When Si2TaZr [R-3m] is calculated with DFT (PBEsol), the K0 is 143 GPa.
We ran DFT (PBEsol) on B1 lead telluride (+1.5% biaxial strain in (001), no Poisson relaxation) and found that its lowest optical-branch frequency at the BZ center (negative for an imaginary mode) is 20.25 1/cm.
We ran DFT (PBEsol) on niobium monoxide [Pm-3m] (under 3 GPa pressure) and found that its calculated electronic band gap is 0.00 eV. In the lab, NbO (Pm-3m) at ambient pressure shows a band gap of 0 eV (a metal, no gap).
When ZB indium phosphide (-1% biaxial strain parallel to (110)) is calculated with GFN1-xTB (tight binding), the E_strain is 1.852 meV per atom and the half-trace of the in-plane stress tensor (compression negative) is -1.126 GPa.
We ran DFT (PBE) on CuAl2 [Fm-3m] (on the lattice of AuAl2) and found that its near-Fermi-level density of states (DOS, window half-width ≈ 0.2 eV) is 0.347 states/eV per atom and its ⟨vF⟩ is 10.63 10⁵ m/s.
When 2H-aluminum nitride is calculated with PBE+D3(BJ), the atomic volume is 10.4 Å³/atom. In experiments on it, the volume is 10.43 Å³/atom (diffraction).
When cesium hexafluoroantimonate [R-3] is calculated with SevenNet-0+D3(BJ) (machine-learned potential), the atomic volume is 18.3 Å³/atom. In the lab, it shows a volume of 18.62 Å³/atom (diffraction).
We ran LAK on CuAg2Sn [Fm-3m] and found that its near-Fermi-level density of states (DOS, window half-width ≈ 0.2 eV) is 0.228 states/eV per atom and its ⟨vF⟩ is 11.91 10⁵ m/s.
We ran PW91 on fcc platinum and found that its near-Fermi-level density of states (DOS, window half-width ≈ 0.2 eV) is 1.810 states/eV per atom, its ⟨vF⟩ is 4.264 10⁵ m/s, its unscreened plasma energy averaged over polarisation directions is 8.809 eV and its bulk resistivity × MFP, directional mean is 3.510 10⁻¹⁶ Ω m². In experiments on it, the plasma energy is 5.15 eV (fcc, optical).
We ran PET-OMAD-S (machine-learned potential) on palladium sulfide [P42/mmc] and found that its atomic volume is 18.3 Å³/atom. Experimentally, PdS (P42/m) has a volume of 17.07 Å³/atom (diffraction).
We ran DFT (PBE) on Mo2TaW [F-43m] and found that its atomic volume is 16.4 Å³/atom.
When rutile magnesium fluoride is calculated with DFT-LDA, the atomic volume is 10.7 Å³/atom. In the lab, MgF2 (P42/mnm) shows a volume of 10.73 Å³/atom (diffraction).